First-principles data

With PBE, we obtain for ThSiO₄ in I4₁/a a volume of 12.2 Å³/atom. In the lab, ThSiO4 (I41/amd) shows a volume of 13.45 Å³/atom (diffraction).
With r2SCAN+U+rVV10, we obtain for CoRbO₂ in P4/nmm a volume of 15.1 Å³/atom.
With r2SCAN, we obtain for Sn₄Au₂P₃ in R3̄m a volume of 22.6 Å³/atom.
With r2SCAN+D4, we obtain for P4Se3S3Br6 in R3 a volume of 33.1 Å³/atom.
With r2SCAN, we obtain for ordered TaSb₀.₂₅As₀.₇₅ in C2 (no spin) a volume of 18.3 Å³/atom.
Calculations on VLiF₃ in R3c with r2SCAN+U yield a volume of 10.9 Å³/atom.
With LDA, we obtain for AlLiTe₂ in I4̄2d a volume of 28.4 Å³/atom.
Calculations on Sr2RhO4 in I4/mmm with r2SCAN yield a volume of 13.7 Å³/atom.
With r2SCAN, we obtain for double perovskite YbSr₂SbO₆ a volume of 13.8 Å³/atom.
Calculations on scheelite-type MoBaO₄ with r2SCAN+rVV10 yield a volume of 16.5 Å³/atom. Experimentally, it has a volume of 16.67 Å³/atom (298 K, diffraction).
With r2SCAN+rVV10, we obtain for GeSb₂O₆ in P312 a volume of 12.2 Å³/atom.
With r2SCAN, we obtain for shandite-type Ni3Sn2S2 in R-3m a volume of 16.3 Å³/atom. Experimentally, it has a volume of 16.19 Å³/atom (diffraction).
Calculations on Co₂MnLi in Fm3̄m with r2SCAN+rVV10 yield a volume of 11.0 Å³/atom.
Calculations on LiZnBO3 in Cm with HSE06 yield a volume of 10.4 Å³/atom.
With vdW-DF-cx, we obtain for Al₂MgH₈ in C2 (no spin) a volume of 9.7 Å³/atom.
Calculations on NpMnF₆ in R3̄ with r2SCAN+U yield a volume of 17.3 Å³/atom.
Calculations on LiCrS2 in P-3m1 with r2SCAN+rVV10 yield a volume of 15.5 Å³/atom. Experimentally, it has a volume of 15.57 Å³/atom (diffraction).
Calculations on GaAgSiSe₄ in I4̄ with r2SCAN+rVV10 yield a volume of 24.2 Å³/atom.
Calculations on MoFe₂I₆ in P1̄ with r2SCAN+U+rVV10 yield a volume of 33.9 Å³/atom.
Calculations on TlOF in Pnma with r2SCAN yield a volume of 12.5 Å³/atom.
Calculations on Co₄LuGe₂ in P4₂/mnm with r2SCAN yield a volume of 13.8 Å³/atom.
With r2SCAN, we obtain for RuPaH₃ in Cmcm a volume of 10.2 Å³/atom.
With r2SCAN, we obtain for Ni₅Ag₄O₁₀ in P3m1 a volume of 10.8 Å³/atom.
With r2SCAN+U, we obtain for Mn₄KNCl₆ in Pma2 a volume of 24.5 Å³/atom.
Calculations on PtS2 in Pbca with r2SCAN+rVV10 yield a volume of 20.0 Å³/atom. Experimentally, PtS2 (P-3m1) has a volume of 18.26 Å³/atom (diffraction).
With r2SCAN+rVV10, we obtain for Eu₂Sr₂Sb₂O in I4/mmm a volume of 29.1 Å³/atom.
Calculations on PtBr4 in Fdd2 with r2SCAN+rVV10 yield a volume of 26.1 Å³/atom.
With r2SCAN+rVV10, we obtain for ordered Na₂.₅Li₀.₅Bi in P4/nmm a volume of 25.5 Å³/atom.
Calculations on SnHfSe₃ in Pnma with r2SCAN+rVV10 yield a volume of 26.8 Å³/atom.
Calculations on La₂PBr₂ in P3̄m1 with r2SCAN+rVV10 yield a volume of 31.4 Å³/atom.
With r2SCAN+rVV10, we obtain for Ag₄NaCsTe₃ in P4/mmm a volume of 27.4 Å³/atom.
Calculations on CrCaF₅ in C2/c with r2SCAN+rVV10 yield a volume of 13.9 Å³/atom. Measurements on it find a volume of 14.11 Å³/atom (diffraction).